1. Sc$_3$RhNi$_2$Sn$_3$(10$\bar{1}$0) in P$\bar{6}$2m, film 12.6 angstroms in thickness: r2SCAN meta-GGA calculated band-gap energy 0.0 eV
2. V5Ru2 in C2/m, (100) surface, 9.3 Å film: PET-MAD-S 1.6 (machine-learned potential) γ$_{surf}$ 3.3 J/m^2
3. PtPd$_{12}$In$_3$ in P4/mmm, Cd substituting for In (site 1 of 2), 1 out of 6: r2SCAN meta-GGA substitutional energy 0.8 eV
4. BaTeS$_3$(0 0 1) in Pnma, film 11.0 angstroms in thickness: SG4 (remark: doubtful: it includes the strain energy of another functional's geometry) γ$_{surf}$ 0.2 J/m^2
5. WOF$_3$, Ta substituting for W in a sheet, 1 out of 4: DFT (PBEsol) electronic density of states near the Fermi level (within about 0.4 eV) 0.397 states/eV per atom
6. AlB2-type yttrium diboride in P6/mmm, Sb substituting for Y, 1 out of 18: DFT (PBEsol) unit-cell edge length a 3.251 Å, c-axis length 3.856 Å, average distance from the dopant site to its 12 nearest neighbors 2.777 Å, atomic volume change ΔΩ/Ω$_0$ -0.540 %
7. barium hafnium sulfide in Cmcm, neutral Hf self-interstitial, 30 atoms/cell: r2SCAN meta-GGA maximum host-atom displacement 0.584 Å
8. In$_8$P$_3$As$_2$Sb$_3$ in Cm, neutral Sb monovacancy (site 3 of 3), pure-element reservoirs, 48-atom supercell: r2SCAN meta-GGA (remark: doubtful: it includes the strain energy of another functional's geometry) energy of formation 1.8 eV
9. copper(I) tetraiodomercurate(II) in P$\bar{4}$2m, Al substituting for Hg, 1 out of 4: HSE06 hybrid DFT calculated largest eigenvalue gap in the neighborhood of the Fermi level 1.345 eV, calculated energy gap between occupied and unoccupied states 0.000 eV; vs experimental value: Cu2HgI4 (I-42m): band gap 1.96 eV (film, optical measurement)
10. YZr11 in P6/mmm, neutral Zr vacancy (next to 2 Y and 10 Zr), 36-atom cell: DFT-LDA electronic density of states near the Fermi level (within about 0.4 eV) 1.366 states/eV per atom
11. Ta$_2$Pt$_4$Ni$_3$ in C2/m: r2SCAN meta-GGA minimum interatomic distance 2.583 Å
12. Sc$_4$TiO$_4$Se$_4$ in C2/m: HSEsol calculated minimum vertical band gap 0.736 eV
13. Sr8Ag in I4/mmm, (101) surface, 8.4 Å film: r2SCAN meta-GGA ⟨d$_{NN}$⟩ 3.349 Å, film thickness t from the outermost nuclear positions 7.218 Å, minimum interatomic distance 3.053 Å
14. ordered W$_{0.75}$Mo$_{0.25}$Ru$_3$ in Pmm2, neutral Ru monovacancy (site 5 of 8), 32 atoms/cell: HSE06 hybrid DFT electronic density of states near the Fermi level (within about 0.4 eV) 0.756 states/eV per atom
15. Sr$_2$BaCd$_3$Pb$_2$Te$_8$ in C2/m: DFT-LDA (remark: doubtful: it includes the strain energy of another functional's geometry) formation energy -0.8 eV atom⁻¹
16. Ba$_3$SnCl$_2$ in Immm: DFT (PBEsol) (remark: without LO-TO splitting) maximum zone-center phonon frequency (no LO-TO splitting) 132 cm^-1
17. Ba$_4$SbTe$_2$Br(1 0 0) in I4/mmm, film 6.9 angstroms in thickness: HISS ionization energy 3.8 eV
18. Ag$_2$CuInS$_4$(1 0 0) in I$\bar{4}$, film 5.6 angstroms in thickness: DFT (PBEsol) EA 4.4 eV
19. CaSc$_2$Zn$_9$(1 0 0) in C2/m, film 8.5 angstroms in thickness: r2SCAN meta-GGA ⟨d$_{NN}$⟩ 2.641 Å, film thickness t from the outermost nuclear positions 7.135 Å, minimum interatomic distance 2.492 Å
20. LiBaP in P$\bar{6}$m2, neutral P monovacancy, 54 atoms/cell: r2SCAN meta-GGA mean radial displacement of the defect's first coordination shell (positive outward) 0.097 Å, maximum host-atom displacement 0.102 Å
21. NaTaOCl$_4$, neutral Na monovacancy in a sheet, pure-element reservoirs, 28-atom supercell: PET-OMat-S+D3(BJ) (machine-learned potential) energy of formation 3.4 eV
22. Sr$_5$Sn$_3$ in Fmmm, Si substituting for Sn (8-fold site), 1 out of 12: r2SCAN+D3(BJ) substitutional energy 1.3 eV
23. Cs$_2$TlMnCl$_6$(1 1 0) in Fm$\bar{3}$m, film 7.5 angstroms in thickness: DFT-LDA EA 5.4 eV
24. hexagonal delafossite YCuO$_2$, Br substituting for O, 1 out of 16: r2SCAN meta-GGA M$_{tot}$ per cell 1 μB, maximum spin magnetic moment on a single atom 0.173 μB